Computed values

| Formula | Space group | System | experimental value | Method | Remark | Result |
|---|---|---|---|---|---|---|
| monoclinic Ca4 Se1 Sr2 Te5 | C2/m | ε_[010] = +1%, uniaxial | - | DFT-HSE06 | - | longest Te bond length in the first coordination shell 3.303 Å; mean transverse strain ε_trans -0.258 % |
| hexagonal As1 C2 Cd1 Nb4 | P-6m2 | - | - | DFT-r2SCAN | - | average volume per atom 15.2 A^3/atom |
| tetragonal Ge2 Ru1 Zr2 | P4/mbm | +1% strain along [110], no Poisson relaxation | - | DFT-HSE06 | - | calculated band gap Eg 0.00 eV |
| orthorhombic Cd3 Ga5 Mg1 | Fmm2 | - | - | r2SCAN+D3(BJ) | - | mean density of states in a window of roughly ±0.2 eV centred on EF 0.346 states/eV per atom |
| monoclinic F6 In1 Pd1 | P2_1/c | - | - | DFT-r2SCAN | - | average volume per atom 13.9 A^3/atom |
| tetragonal La1 Li6 Sc1 | P4/mmm | - | - | DFT-r2SCAN | - | mass density 2.040 g cm⁻³; mean nearest-neighbour (NN) spacing 3.036 Å; length of lattice vector a 5.304 Å; cell parameter along the c axis 6.526 Å; average distance from the Li site to its first coordination shell 3.298 Å |
| orthorhombic Cd2 Mg2 S3 Se1 | Cmm2 | - | - | DFT-PBEsol | - | compression modulus 57 GPa |
| Li4SrAs2 | R-3m | - | - | DD-r2SCANH | - | calculated direct gap Eg,dir 2.470 eV |
| monoclinic C2 F6 S1 | P2_1/m | - | - | r2SCAN+D3(BJ) | - | calculated band gap Eg 4.75 eV |
| orthorhombic Hg4 S1 Se1 Te2 | Ama2 | - | - | DFT-HSE06 | doubtful: it includes the strain energy of another functional's geometry | ΔE relative to the I-42m configuration -6.740 meV/atom |
| Au2PdAg | Fm-3m | - | - | DFT-r2SCAN | - | mass density 14.93 g cm⁻³; mean nearest-neighbour (NN) spacing 2.801 Å; length of lattice vector a 6.468 Å; Au-site bond length averaged over the 8 nearest neighbours 2.801 Å |
| monoclinic C14H24Ge2 | C2/m | - | - | HSE06+BSE | - | binding energy of the first direct exciton 2.447 eV; real part of the complex refractive index at 589 nm with excitonic effects 1.745 |
| CaCoF5 | C2/m | -3% biaxial strain in the (001) plane | - | PBEsol0 | - | calculated direct gap Eg,dir 5.091 eV; largest local magnetic moment (spin contribution) 3.287 μB |
| RaMgSbH | P3m1 | on the lattice of RaMgAsH | - | PET-MAD-S 1.6 (machine-learned potential) | - | compression modulus 51 GPa |
| CrCuPd6 | P4/mmm | - | - | MACE-MPA-0 (machine-learned potential) | not the ground state | average volume per atom 14.9 A^3/atom |
| monoclinic O4 Ta1 Ti1 | P2/c | - | - | PBEsol+DMFT | - | maximum long-time d-shell magnetic moment in the paramagnetic phase 0.859 μB; largest instantaneous d-shell magnetic moment 1.325 μB |
| monoclinic Al1 As2 In4 N3 | Cm | ε_[010] = +2%, uniaxial | - | DFT-HSE06 | - | calculated band gap Eg 0.00 eV |
| tetragonal C4 Mo1 V5 | P4/m | - | - | DFT-PBEsol | - | lowest ω_opt(Γ) (< 0 if imaginary) 176.5 cm^-1 |
| MgLaPt | C2/m | at 2 GPa | - | DFT-r2SCAN | - | length of lattice vector a 11.45 Å; b 4.732 Å; cell parameter along the c axis 5.479 Å; mass density 8.175 g cm⁻³; mean nearest-neighbour (NN) spacing 2.708 Å; Pt-site bond length averaged over the 9 nearest neighbours 2.945 Å |
| rhombohedral Co1 Cs1 S2 | R3m | - | - | DFT-PBEsol | - | average volume per atom 19.8 A^3/atom |
| rhombohedral Mg3 Se1 Sn1 Te3 | R3m | - | - | MACE-MPA-0 (machine-learned potential) | - | C44 25.99 GPa; Voigt-Reuss-Hill Poisson ratio ν_VRH 0.270; longitudinal sound speed in the polycrystalline material 3.811 km/s; polycrystalline transverse sound velocity 2.140 km/s; Debye temperature from elastic constants 236.4 K |
| monoclinic B1 C1 Si2 Ti6 | C2/m | +2% (001) biaxial strain | - | DFT-r2SCAN | - | average volume per atom 14.3 A^3/atom |
| rhombohedral Bi1 Cr1 Te2 | R-3m | P = 4.5 GPa | - | DFT-PBEsol | - | length of lattice vector a 3.576 Å; cell parameter along the c axis 27.75 Å; mass density 8.367 g cm⁻³; mean nearest-neighbour (NN) spacing 2.712 Å; shortest center-to-vertex distance in the Bi coordination polyhedron 3.042 Å; longest Bi bond length in the first coordination shell 3.042 Å |
| rhombohedral technetium hexafluoride (TcF6) | R-3 | P = 2 GPa | - | DFT (LDA) | - | mean density of states in a window of roughly ±0.2 eV centred on EF 1.553 states/eV per atom |
| Ga2S3 | R-3m | at 6 GPa | Ga2S3 (monoclinic, Cc) at ambient pressure: band gap 3.05 eV (single crystal, 300 K, thermoreflectance) | M08-SO | - | calculated band gap Eg 2.74 eV |
| monoclinic Ag2 Al3 Y2 | C2/m | - | - | DFT-r2SCAN | - | mean density of states in a window of roughly ±0.2 eV centred on EF 0.428 states/eV per atom |
| monoclinic Bi1 Na2 S2 Sc1 Se2 | P2/m | +0.5% (001) biaxial strain | - | DFT-HSE06 | - | length of lattice vector a 6.993 Å; b 3.999 Å; cell parameter along the c axis 7.202 Å; mass density 4.566 g cm⁻³; mean nearest-neighbour (NN) spacing 2.760 Å; shortest center-to-vertex distance in the Se coordination polyhedron 2.749 Å |
| PdCu2Al3 | P4/mmm | -0.8% biaxial strain in the (001) plane | - | r2SCAN-L | - | mean density of states in a window of roughly ±0.2 eV centred on EF 0.233 states/eV per atom; mean in-plane normal stress in the tension-positive convention -0.669 GPa |
| tetragonal Cu2 In1 Na1 Se4 Ti1 | P-42m | cell parameters taken from Cu2AgInTiSe4 | - | DFT-HSE06 | - | electron effective mass m* 0.88 m0 |
| D019 Fe3Ga | - | - | Fe3Ga (Fm-3m): ordered moment 2.18 μB (for Fe, 298 K, site D) | DFT-r2SCAN | - | mean density of states in a window of roughly ±0.2 eV centred on EF 0.498 states/eV per atom; spin polarisation in the vicinity of the Fermi level -31.64 %; largest local magnetic moment (spin contribution) 2.508 μB |
| LaY3Si4 | Amm2 | Amm2 order with 50% unlike pairs | - | DFT-HSE06 | doubtful: it includes the strain energy of another functional's geometry | E − E(Amm2 order, 39% unlike pairs) -24.17 meV/atom |
| Cs2TeAt6 | I4/mmm | - | - | DFT-HSE06 | doubtful | hole effective mass (harmonic mean over directions) 0.744 m0 |